FeTaTe3 (No. 11)
functional: HSE06+D3(BJ)
calculated VBM–CBM gap: 0.0 eV

Y2C3N6 (No. 12), (001) plane strained biaxially by -1.2%
functional: DFT-HSE06
calculated VBM–CBM gap: 3.6 eV

body-centered tetragonal In, biaxially strained by +3% in the (100) plane, cell otherwise fixed
functional: DFT-HSE06
calculated VBM–CBM gap: 0.0 eV
expt.: unstrained In (I4/mmm): band gap 0 eV (a metal, no gap)

Co2Al2SnSi (No. 74)
functional: HISS
calculated VBM–CBM gap: 0.0 eV